First-principles data

## YZn3 (Pm-3m)
rev-vdW-DF2 results
volume per atom: 19 A^3/atom
experiment: YZn3 (Pnma): volume = 18.62 Å³/atom (diffraction)

## W3S2Se4 (P3m1)
rVV10 results
volume per atom: 20 A^3/atom